r2SCAN meta-GGA predicts that SrPtAl [Pnma] has a calculated density of 7.53 g cm⁻³, a cohesive energy E$_{c}$ of 4.58 eV atom⁻¹ and a density of states at the Fermi level of 0.48 per eV per atom.

r2SCAN+rVV10 predicts that Zr2CCl2 [R-3m] has a volume per atom of 18 Å³ per atom.

r2SCAN+U fit to orders, mean field predicts that BaFe$_{2}$O$_{4}$ [P-31m] (transition: Néel) has a molecular-field Néel point (fit to ordered spin states) of 1317 K.

r2SCAN meta-GGA predicts that Ni2BeSi [P21] has a magnetic moment per atom of 0.0 Bohr magnetons per atom.

r2SCAN meta-GGA predicts that Ca2FeTcO6 [P21/c] has a maximum local magnetic moment of 3.80 μB, a saturation magnetic polarisation J$_{s}$ of 0.31 T and an unsigned degree of spin polarisation at E$_{F}$ of 100 %.

r2SCAN+U predicts that BiCoO$_{3}$ [Pnma] has a heat of formation of -1.2 eV atom⁻¹.

r2SCAN+rVV10 gives KAuSe$_{2}$ [P4/mbm] a modulus of rigidity of 14 GPa and a modulus of elasticity in tension of 36 GPa.

r2SCAN meta-GGA predicts that BaMnN2 [Cmce] has a magnetic moment per atom of 0.0 Bohr magnetons per atom.

HSE06 hybrid DFT gives VRhSn [F-43m] a computed min. direct gap of 1.68 eV.

GGA-PBE gives Sc$_{5}$Pb$_{3}$C [P6$_{3}$/mcm] a heat of formation of -0.5 eV atom⁻¹.

r2SCAN meta-GGA predicts that Pb$_{2}$ThO$_{4}$ [I4/mmm] has a computed min. direct gap of 2.33 eV.

r2SCAN+rVV10 gives Li2WO4·H2O [P2/c] a calculated density of 4.69 g cm⁻³, an energy relative to competing phases of 33 meV per atom and a cohesive energy E$_{c}$ of 5.04 eV atom⁻¹.

r2SCAN+rVV10 predicts that HgAuI$_{3}$ [Cc] has a volume per atom of 38 Å³ per atom.

GGA-PBE gives Li$_{3}$B$_{2}$C$_{6}$ [P6/mmm] a volume per atom of 8 Å³ per atom.

r2SCAN+rVV10 predicts that Li$_{5}$AuSb$_{2}$ [R-3m] has a heat of formation of -0.6 eV atom⁻¹.

r2SCAN meta-GGA predicts that Mo2Be3Si [P63/mmc] has a modulus of rigidity of 158 GPa and a modulus of elasticity in tension of 383 GPa.

r2SCAN+rVV10 gives Li$_{2}$SrGeTe$_{4}$ [I-42m] a magnetic moment per atom of 0.0 Bohr magnetons per atom.

r2SCAN meta-GGA gives CaO$_{2}$ [P6$_{3}$/mmc] a computed energy gap of 3.8 eV.

GGA-PBE predicts that SmAgGe [P63mc] (remark: 4f moments left out) has a magnetic moment per atom of 0.0 Bohr magnetons per atom.

GGA-PBE predicts that ScSnSe$_{2}$Br [Pnma] has a volume per atom of 30 Å³ per atom.

GGA-PBE predicts that Ir$_{2}$ZrAl [P6$_{3}$/mmc] has a magnetic moment per atom of 0.0 Bohr magnetons per atom.

HSE06 hybrid DFT predicts that KBO$_{2}$ [R32] has a volume per atom of 16 Å³ per atom. Experimentally, KBO2 (R-3c) has a volume of 14.37 Å³/atom (diffraction).

r2SCAN meta-GGA predicts that Cs2HgPdF6 [Fm-3m] has a heat of formation of -2.2 eV atom⁻¹.

r2SCAN+rVV10 gives SrV2O6 [Pmn21] a calculated density of 3.29 g cm⁻³, an energy relative to competing phases of 116 meV per atom and a cohesive energy E$_{c}$ of 5.96 eV atom⁻¹.

r2SCAN+rVV10 gives 6H-BaFeO$_{2}$F a heat of formation of -2.8 eV atom⁻¹.

r2SCAN+rVV10 predicts that C3N4 [P1] has a heat of formation of 0.2 eV atom⁻¹.

r2SCAN meta-GGA gives ZrPdP [P-62m] a calculated density of 7.89 g cm⁻³, an energy relative to competing phases of 50 meV per atom, a cohesive energy E$_{c}$ of 5.53 eV atom⁻¹ and a density of states at the Fermi level of 0.68 per eV per atom.

r2SCAN meta-GGA predicts that SrCeN2 [Pmmn] has a magnetic moment per atom of 0.0 Bohr magnetons per atom.

PBEsol+DMFT at 600 K, paramagnetic gives Y2CoN3 [Immm] (double counting: following, kelvin: 600) a paramagnetic DMFT band gap of 0.0 eV, a largest persistent on-site moment along one axis in the paramagnetic DMFT solution of 1.6 μB and a maximum instantaneous local moment along a single axis (DMFT) of 2.00 μB.

HSE06 hybrid DFT gives Li$_{2}$AgCuF$_{6}$ [R-3] a computed energy gap of 2.2 eV.

PBEsol, harmonic predicts that CsTlIn2Te4 [I422] (element: Tl) has a lowest Γ-point optical phonon frequency (PBEsol, negative if imaginary) of -5 1/cm, a PBEsol maximum zone-center phonon frequency without the nonanalytic term of 181 1/cm, a PBEsol frequency of the softest cell-doubling mode (negative values denote imaginary modes) of -11 1/cm, a PBEsol minimum phonon frequency ω$_{min}$ (negative if imaginary, otherwise set to 0) of -11 1/cm and a PBEsol highest phonon frequency ω$_{max}$ of 182 1/cm.

r2SCAN meta-GGA gives Be3P2 [P-3m1] a magnetic moment per atom of 0.0 Bohr magnetons per atom.